First-principles data

r2SCAN, from the Fermi surface run on cubic AlTiOs2 (#225) finished: mean plasma frequency = 4.80 eV
r2SCAN+rVV10, from the Fermi surface run on rhombohedral Pd4Th3 (#148) finished: mean plasma frequency = 2.61 eV
r2SCAN, from the Fermi surface run on Zr5Rh3 (P63/mcm) finished: mean plasma frequency = 2.76 eV
r2SCAN+rVV10, from the Fermi surface run on trigonal PbAl2Mg2C2 (#164) finished: mean plasma frequency = 5.14 eV
r2SCAN, from the Fermi surface run on ScOs (Pm-3m) finished: mean plasma frequency = 8.10 eV
r2SCAN, from the Fermi surface run on CaIn2 (P63/mmc) finished: mean plasma frequency = 2.04 eV
r2SCAN, from the Fermi surface run on monoclinic Cu20Ge19O30 (#10) finished: mean plasma frequency = 3.73 eV
r2SCAN, from the Fermi surface run on hexagonal PtMgLa (#189) finished: mean plasma frequency = 3.21 eV
PBEsol, from the Fermi surface run on monoclinic Pt2PaTh (#14) finished: mean plasma frequency = 2.13 eV
r2SCAN+rVV10, from the Fermi surface run on hexagonal In5HgPt6 (#189) finished: mean plasma frequency = 6.27 eV
r2SCAN, from the Fermi surface run on Fe2RhPd (I4/mmm) finished: mean plasma frequency = 3.28 eV
r2SCAN+rVV10, from the Fermi surface run on tetragonal IrLaC (#123) finished: mean plasma frequency = 5.91 eV
r2SCAN, from the Fermi surface run on Th3Al2C (P4132) finished: mean plasma frequency = 1.61 eV
r2SCAN, from the Fermi surface run on Rh3Te4 (C2/m) finished: mean plasma frequency = 3.53 eV
PBE, from the Fermi surface run on ScNi (Pm-3m) finished: mean plasma frequency = 6.26 eV
r2SCAN, from the Fermi surface run on monoclinic Ru4Ni16Ti3P6 (#8) finished: mean plasma frequency = 1.06 eV
r2SCAN, from the Fermi surface run on tetragonal RuLaSi (#129) finished: mean plasma frequency = 3.56 eV
r2SCAN+rVV10, from the Fermi surface run on orthorhombic RhLaH5 (#71) finished: mean plasma frequency = 3.55 eV
r2SCAN, from the Fermi surface run on W2MoMn3B4 (Amm2) finished: mean plasma frequency = 2.24 eV
r2SCAN, from the Fermi surface run on trigonal NiMnSbAs (#156) finished: mean plasma frequency = 4.06 eV
r2SCAN+rVV10, from the Fermi surface run on monoclinic NiW2TiB3 (#12) finished: mean plasma frequency = 3.19 eV
PBE, from the Fermi surface run on hexagonal VYGe3 (#194) finished: mean plasma frequency = 2.57 eV
r2SCAN+rVV10, from the Fermi surface run on triclinic iridium ditelluride (#2) finished: mean plasma frequency = 3.26 eV [measured: IrTe2 (P-3m1): plasma energy = 4.84 eV (roughly, in the basal plane, at 300 K, by optical reflectance, on a single crystal)]
r2SCAN, from the Fermi surface run on hexagonal RhPdO2 (#194) finished: mean plasma frequency = 3.32 eV